- BaAs2O6 (space group C2/c): r2SCAN (remark: without LO-TO splitting) top zone-centre optical mode 925 cm-1
- Sr3MgPdO6 (space group R-3c): r2SCAN (remark: without LO-TO splitting) top zone-centre optical mode 616 cm-1
- Ba4CrPa3O12 (space group Im-3m): r2SCAN (remark: has imaginary modes; without LO-TO splitting) top zone-centre optical mode 606 cm-1
- Ge1 Sb2 Te4 (space group No. 160): r2SCAN+rVV10 (remark: without LO-TO splitting) top zone-centre optical mode 186 cm-1; vs experimental value: Ge1 Sb2 Te4 (alloy, R-3m): highest zone-centre phonon = 172.5 cm⁻¹ (film, Raman scattering at 633 nm)
- Ce1 Rb1 S2 (space group No. 166): r2SCAN+rVV10 (remark: without LO-TO splitting) top zone-centre optical mode 249 cm-1
- Gd2 O6 W1 (space group No. 13): r2SCAN (remark: without LO-TO splitting) top zone-centre optical mode 827 cm-1
- Cu1 In5 Se8 (space group No. 111): r2SCAN+rVV10 (remark: without LO-TO splitting) top zone-centre optical mode 235 cm-1
- T′-phase La2CuO4: PBEsol+U (remark: without LO-TO splitting) top zone-centre optical mode 486 cm-1; vs experimental value: La2CuO4 (Cmce): highest zone-centre phonon = 684 cm⁻¹ (10 K, infrared reflectance with Kramers-Kronig analysis)
- Ag1 Cu1 Ga2 O4 (space group No. 187): r2SCAN (remark: without LO-TO splitting) top zone-centre optical mode 740 cm-1
- O24 P6 Ta3 Te1 (space group No. 146): r2SCAN (remark: without LO-TO splitting) top zone-centre optical mode 1205 cm-1
- Ag3 F7 Ni1 (space group No. 12): PBEsol+U (remark: has imaginary modes; without LO-TO splitting) top zone-centre optical mode 479 cm-1
- Al1 In1 Mo1 O6 (space group No. 102): r2SCAN (remark: without LO-TO splitting) top zone-centre optical mode 847 cm-1
- Ga2 Sr1 Te4 (space group No. 97): r2SCAN+rVV10 (remark: without LO-TO splitting) top zone-centre optical mode 236 cm-1
- As3 O13 Sr5 (space group No. 176): r2SCAN (remark: without LO-TO splitting) top zone-centre optical mode 871 cm-1
- As2 Ba1 Hf1 O8 (space group No. 12): r2SCAN (remark: has imaginary modes; without LO-TO splitting) top zone-centre optical mode 960 cm-1
- O2 Pb1 Pd1 (space group No. 74): r2SCAN (remark: without LO-TO splitting) top zone-centre optical mode 553 cm-1
- KNiAl2(PO4)3·2H2O (space group C2/c): r2SCAN+U (remark: without LO-TO splitting) top zone-centre optical mode 3557 cm-1
- O9 Rb2 Si3 Sn1 (space group No. 176): r2SCAN (remark: without LO-TO splitting) top zone-centre optical mode 1162 cm-1
- Ga2 O3 (space group No. 194): r2SCAN (remark: without LO-TO splitting) top zone-centre optical mode 717 cm-1; vs experimental value: Ga2 O3 (monoclinic beta, C2/m): highest zone-centre phonon = 766.9 cm⁻¹ (single crystal, 293 K, polarized micro-Raman)
- Ca2Ge7O16 (space group P-4b2): r2SCAN (remark: without LO-TO splitting) top zone-centre optical mode 871 cm-1
- K4 O7 P2 (space group No. 194): r2SCAN (remark: has imaginary modes; without LO-TO splitting) top zone-centre optical mode 1116 cm-1
- Bi2 O5 Si1 (space group No. 36): r2SCAN (remark: without LO-TO splitting) top zone-centre optical mode 1031 cm-1
- Li5 O5 Sb1 (space group No. 12): r2SCAN (remark: without LO-TO splitting) top zone-centre optical mode 699 cm-1
- La2 Mn1 O7 Sb1 (space group No. 74): r2SCAN+U (remark: has imaginary modes; without LO-TO splitting) top zone-centre optical mode 700 cm-1